Simulation summary

Task: estimate the optB88-vdW result for Ti6HfAl (P-6m2).
Answer: formation energy -0.1 eV/atom

Task: estimate the DFT (LDA) result for Mg2Cu3S4Te (R3m) (-1.5% uniaxial strain along [0001]).
Answer: average volume per atom 20 Å³/atom

Task: estimate the DFT-HSE06 result for AlCoNbNi (F-43m, cubic) (at 6 GPa) (remark: doubtful).
Answer: average volume per atom 13 Å³/atom

Task: estimate the r²SCAN+D3(BJ)-ATM result for Ta5TiC3 (P3m1).
Answer: formation energy -0.7 eV/atom

Task: estimate the DFT-HSE06 result for Ti2W (I4/mmm, tetragonal) (+3% biaxial strain in the (001) plane).
Answer: average volume per atom 17 Å³/atom

Task: estimate the PET-OMat-S (machine-learned potential) result for MgPb2Se5Sn2 (R3m, rhombohedral).
Answer: average volume per atom 27 Å³/atom

Task: estimate the DFT-PBEsol result for B2 RuAl (Pm-3m) (-4.5% uniaxial strain along [111]).
Answer: lowest optical phonon frequency at Γ (imaginary shown as negative) 307.2 1/cm, phonon contribution to the basal-plane electrical resistivity at 300 K 6.742 μΩ cm, ρc (phonon-limited, 300 K) 6.265 μΩ cm, dimensionless electron–phonon coupling λel-ph 0.365 and electronic mean free path ℓ at 300 K 8.946 nm
As measured, unstrained RuAl (Pm-3m) has a resistivity of 14.3 μΩ cm (polycrystal, 300 K, van der Pauw).

Task: estimate the DFT-r2SCAN result for D1a Cu4Ti.
Answer: phonon contribution to the basal-plane electrical resistivity at 300 K 25.64 μΩ cm, ρc (phonon-limited, 300 K) 13.21 μΩ cm, dimensionless electron–phonon coupling λel-ph 0.160 and electronic mean free path ℓ at 300 K 11.87 nm

Task: estimate the DFT-r2SCAN result for Ge5S2Se3 (R-3m, rhombohedral).
Answer: average volume per atom 21 Å³/atom

Q: What does r²SCAN+SOC give for VMoSi3Ge (Cm) (+4.5% biaxial strain in the (100) plane)?
A: The average volume per atom is 14 Å³/atom.

Q: What does PET-OMAD-S (machine-learned potential) give for AsC2PTi4 (P-6m2, hexagonal)?
A: The formation energy is -1.1 eV/atom.

Q: What does DFT-PBEsol give for La2LiS8Y3 (P1, triclinic)?
A: The electron effective mass is 0.57 m₀.

Q: What does rSCAN give for Rh3Ru (Pmmm, orthorhombic) (remark: doubtful: it includes the strain energy of another functional's geometry)?
A: The formation energy is 0.0 eV/atom.

Q: What does DFT (LDA) give for BaLiSb (P6_3/mmc, hexagonal) (remark: without LO-TO splitting)?
A: The ω_max(Γ) is 357 1/cm.

Q: What does DFT-PBEsol give for rhombohedral Ca3O5Si (R3m, rhombohedral) (remark: without LO-TO splitting)?
A: The ω_max(Γ) is 945 1/cm.

Task: estimate the AM05 result for AlCuNi2 (Pmmm, orthorhombic).
Answer: density of states within about 0.2 eV of the Fermi energy 0.353 states/eV per atom and mean Fermi velocity ⟨vF⟩ 5.364 10⁵ m/s

Q: What does GFN1-xTB (tight binding) give for Ir7Rh (Fm-3m, cubic)?
A: The average volume per atom is 15 Å³/atom.

Task: estimate the DFT-r2SCAN result for Zr3ScAu4 (I4mm).
Answer: lattice parameter a 5.017 Å, unit-cell parameter c 12.64 Å, crystallographic density Dx 11.55 g/cc and mean nearest-neighbour (NN) spacing 2.857 Å

Q: What does HSE03+SOC give for Pb4S3Se2Zn (R3m, rhombohedral)?
A: The electron effective mass is 0.33 m₀.

Q: What does DFT-PBEsol give for ORb2SSeZn2 (Cm, monoclinic)?
A: The hole effective mass (harmonic mean over directions) is 0.652 m₀, the G_Hill is 19.59 GPa, the E_VRH is 48.84 GPa, the highest Γ-point phonon frequency of the simulation cell is 637.2 1/cm, the E_mix (ref. Rb2Zn2OS2 and Rb2Zn2OSe2, both C2/m) is 4.316 meV atom⁻¹ and the ν_VRH is 0.246.

Q: What does mTASK give for InAl3As2Sb2 (R3m) (+3% biaxial strain in the (0001) plane, other dimensions held)?
A: The calculated electronic band gap is 1.3 eV.

Q: What does DFT-r2SCAN give for AgPd (P3m1, trigonal)?
A: The bulk resistivity at room temperature is 6 μΩ cm.

Task: estimate the DFT-r2SCAN result for CaMnO8S2 (C2/m, monoclinic) (on the lattice of CaCoS2O8).
Answer: maximum spin magnetic moment on a single atom 4.370 Bohr magnetons

Q: What does DFT-r2SCAN give for Ga2MoTi3 (P2/m, monoclinic)?
A: The lattice parameter a is 4.292 Å, the b is 3.369 Å, the unit-cell parameter c is 6.816 Å, the crystallographic density Dx is 6.728 g/cc, the mean nearest-neighbour (NN) spacing is 2.688 Å and the mean bond length at the Ti site for 14-fold coordination is 2.913 Å.

Task: estimate the PET-MAD-S 1.6 (machine-learned potential) result for K2HfH6 (P-62m).
Answer: incompressibility 41 GPa

Q: What does r²SCAN+D3(BJ)+SOC give for CuSc2AsS2 (I-4m2)?
A: The calculated minimum direct band gap is 1.256 eV.

Task: estimate the vdW-DF3-opt2 result for CaFHO (R3m, rhombohedral).
Answer: average volume per atom 14 Å³/atom

Q: What does DFT-r2SCAN give for CMgSc2 (R-3m, rhombohedral) (on the lattice of MgSc2O)?
A: The bulk resistivity at room temperature is 27 μΩ cm.

Q: What does PET-MAD-S 1.6 (machine-learned potential) give for NSc2 (P6_3mc, hexagonal) (+1.2% biaxial strain in the (11-20) plane) (remark: without LO-TO splitting)?
A: The ω_max(Γ) is 440 1/cm.

Q: What does DFT-HSE06 give for BiGaS3 (P2_1/m, monoclinic)?
A: The average volume per atom is 24 Å³/atom.

Q: What does PET-OMat-S (machine-learned potential) give for Au2AgSn (P4/mmm)?
A: The lowest optical phonon frequency at Γ (imaginary shown as negative) is 54.39 1/cm.

Task: estimate the r²SCAN+rVV10 result for GeO4Zn2 (Imma, orthorhombic).
Answer: formation energy -1.8 eV/atom